Task: estimate the rev-vdW-DF2 result for W3MoS4Se4 (Pmm2) (at 2 GPa).
Answer: longest S bond length in the first coordination shell 2.426 angstrom and ΔV/V -3.767 %

Task: estimate the r²SCAN result for Ti2V2Si3Ni (Pm) (remark: doubtful: it includes the strain energy of another functional's geometry).
Answer: enthalpy of formation -0.53 eV per atom

Task: estimate the GGA-PBEsol result for an ultrathin sheet of VSnS4 (+1.5% biaxial strain in its plane).
Answer: avg. NN distance rNN 2.404 angstrom, vertical distance between the top and bottom atoms 2.816 angstrom, d_min(S–first shell) 2.361 angstrom and longest S bond length in the first coordination shell 2.602 angstrom

In the lab, unstrained ZrN (rocksalt, Fm-3m) shows a density of 7.3 g/cm³ (X-ray density).
Q: What does GGA-PBE give for cubic zirconium mononitride (+3% biaxial strain in the (001) plane)?
A: The mass density is 6.866 g/cm3, the avg. NN distance rNN is 2.271 angstrom, the d_min(Zr–first shell) is 2.271 angstrom, the longest Zr bond length in the first coordination shell is 2.367 angstrom and the (001) out-of-plane strain is -1.174 %.

Q: What does optB88-vdW give for ordered Si2.5Ge0.5C2 (R3m, No. 160) (remark: doubtful: it includes the strain energy of another functional's geometry)?
A: The enthalpy of formation is -0.02 eV per atom.

Task: estimate the GGA-PBE result for CsLiSO (P3m1, No. 156) (remark: doubtful).
Answer: reciprocal of the direction-averaged inverse hole effective mass 5.558 m0

Q: What does GGA-PBE give for a sheet of WMoTe4 (remark: without LO-TO splitting)?
A: The highest Γ-point phonon frequency is 278 1/cm.

Q: What does GGA-PBE give for ordered Zr0.25Ti0.75O2 (C222, No. 21) (+2% uniaxial strain along [001])?
A: The electron effective mass is 0.68 m0.

Q: What does GGA-PBE give for ordered Hf0.5Zr0.5O2 (I41/a, No. 88)?
A: The theoretical lowest direct bandgap is 4.426 eV.

Task: estimate the HSEsol result for YScInN3 (P3m1, No. 156) (+2.4% shear strain between [11-20] and [0001]).
Answer: theoretical Eg 2.16 eV

As measured, unstrained LaPt5 (P6/mmm) has a volume of 18.42 Å³/atom (diffraction).
Task: estimate the optB88-vdW result for LaPt5 (P6/mmm, No. 191) (-0.8% uniaxial strain along [1-100]).
Answer: V/N 19.1 A^3/atom

Task: estimate the r²SCAN result for YScSi2O7 (C2/m) (C2 order with 67% unlike pairs).
Answer: electron effective mass 2.04 m0

Q: What does MACE-MPA-0 (machine-learned potential) give for MgHgZnTe3 (P3m1, No. 156) (-3% biaxial strain in the (0001) plane) (remark: without LO-TO splitting)?
A: The highest Γ-point phonon frequency is 253 1/cm.

Task: estimate the rev-vdW-DF2 result for MoTaTe4 (P-6m2) (-1% biaxial strain in the (0001) plane).
Answer: V/N 25.7 A^3/atom

Q: What does PET-OMAD-S (machine-learned potential) give for Li2SnMoO6 (R-3, No. 148) (-4.5% biaxial strain in the (0001) plane)?
A: The minimum optical phonon frequency ω_min at the Γ point (imaginary modes negative) is 171.0 1/cm.

Q: What does r²SCAN give for NiCu4 (C2/m, No. 12) (-0.5% biaxial strain in the (100) plane)?
A: The average DOS within approximately ±0.2 eV of the Fermi level is 0.409 states/eV per atom.